Calculated properties

alpha-BeH2 [Ibam] | r²SCAN+rVV10 | second-order elastic constant C33: 96.6 GPa | second-order elastic constant C44: 33.9 GPa | second-order elastic constant C66: 26.2 GPa
CoPS₃ [C2/m] | HSE06+D3 (remark: D3 may have made this false; in its own antiferromagnetic order) | total magnetic moment per atom: 0.00 μB/atom
CaNb₂O₆ [Pbcn], at the r²SCAN equilibrium geometry | hybrid DFT (HSE06) | calculated minimum direct band gap: 5.43 eV
YbAgGe [P-62m] | revTPSS | total magnetic moment per atom: 0.00 μB/atom
C₂CeNi [Amm2] | vdW-DF2 | mean atomic volume: 14.5 Å³/atom
niggliite (PtSn) | r²SCAN+rVV10, corrected for spin-orbit coupling | formation energy per atom: -0.58 eV per atom [expt.: formation enthalpy -117.2 kJ/mol (298 K, direct calorimetry)]
rock-salt EuSe [Fm3̄m] | PBE0 | TO phonon frequency at Γ: 120 cm-1 [expt.: zone-centre TO phonon 127.8 cm⁻¹ (cubic, 300 K, IR measurement)]
Cd₂O₄Si [Fddd] | r²SCANh | mean atomic volume: 12.4 Å³/atom
AsSe₃Tl₃ [R3m], based on the r²SCAN-rVV10 crystal structure | PBE0 | calculated minimum direct band gap: 1.62 eV [expt.: band gap 1.3 eV]
half-Heusler ErPdSb | r²SCAN+D4 | bulk modulus K: 103 GPa
scheelite-type MoO₄Sr [I4₁/a] | r²SCAN0 | calculated band gap: 6.52 eV
CsInTe₂ [C2/c] | r²SCAN+rVV10 | formation energy per atom: -0.92 eV per atom
Ba₂GaTe₅Y [Cmc2₁] | HSE06+D3 | calculated band gap: 1.00 eV [expt.: band gap 1.08 eV (powder, diffuse reflectance)]
B₁₀Ba₂O₁₇ [P1̄] | AM05 (remark: it relaxed far from the starting structure) | cell length a: 6.763 Å | length of lattice vector b: 10.063 Å | unit-cell parameter c: 10.229 Å | lattice angle α: 75.12 degrees | β angle: 82.50 degrees | unit cell angle ∠(a, b): 72.22 degrees
GaTi₂ [P6₃/mmc] | PET-OMat (a learned potential that was trained on PBE), at its own relaxed structure and not DFT's | mean atomic volume: 16.2 Å³/atom [expt.: volume 16.15 Å³/atom (diffraction)]
cubic CsSnCl3 [Pm-3m] | vdW-DF-cx | calculated minimum direct band gap: 0.73 eV [expt.: band gap 2.83 eV (cubic perovskite, powder, 300 K, UV-visible diffuse reflectance)]